DFT results

| compound | symmetry | case | experiment | theory | remark | result |
|---|---|---|---|---|---|---|
| monoclinic CrCuO₂ | C2/m | +2.4% uniaxial strain along [001] | unstrained CrCuO2 (R-3m): ordered moment = 2.8 μB (single crystal, for Cr, 5 K, neutron diffraction) | r2SCAN | - | largest atomic spin magnetic moment 2.799 μ_B |
| MgCo7O8 | Cm | - | - | PBE+U | - | largest atomic spin magnetic moment 2.650 μ_B |
| G-phase Co₁₆Nb₆Ge₇ | - | - | - | PBE | - | largest atomic spin magnetic moment 0.050 μ_B |
| LiFePO4 | R-3 | +4.5% biaxial strain in the (0001) plane | unstrained LiFePO4 (olivine, orthorhombic, Pnma): ordered moment = 4.09 μB (for Fe, quoted from earlier work) | LAK | not the ground state | largest atomic spin magnetic moment 3.675 μ_B |
| trigonal VTiS₃Se | P3m1 | on the lattice of TiMoS3Se | - | HSE06 | - | largest atomic spin magnetic moment 1.170 μ_B |
| trigonal Mn₇NaO₇F | P3m1 | - | - | PBEsol | not the ground state | largest atomic spin magnetic moment 4.456 μ_B |
| orthorhombic NbCrO₄ | Cmcm | - | - | PBE | - | largest atomic spin magnetic moment 2.776 μ_B |
| rhombohedral CrAgSe₂ | R3m | +1.5% biaxial strain in the (11-20) plane | unstrained CrAgSe2 (layered R3m, ordered Ag): ordered moment = 2.58 μB (for Cr, 1.5 K, neutron powder diffraction) | PBE | - | largest atomic spin magnetic moment 2.808 μ_B; strain energy E_s 3.279 meV atom⁻¹; half-trace of the in-plane stress tensor (compression negative) 1.730 GPa |
| Rb3CrSi2O7 | C2/c | - | - | PBE+U | - | largest atomic spin magnetic moment 2.920 μ_B |
| tetragonal MoHfO₄ | P4/mmm | - | - | r2SCAN | not the ground state | largest atomic spin magnetic moment 1.777 μ_B |
| tetragonal CoSbO₃ | P4mm | -0.8% biaxial strain in the (001) plane | - | rev-vdW-DF2 | - | largest atomic spin magnetic moment 2.518 μ_B; strain energy E_s 1.276 meV atom⁻¹; half-trace of the in-plane stress tensor (compression negative) -1.850 GPa |
| orthorhombic Cr₂Ca₂O₅ | Pbam | +1% biaxial strain in the (001) plane | - | HSE06 | not the ground state | largest atomic spin magnetic moment 2.834 μ_B |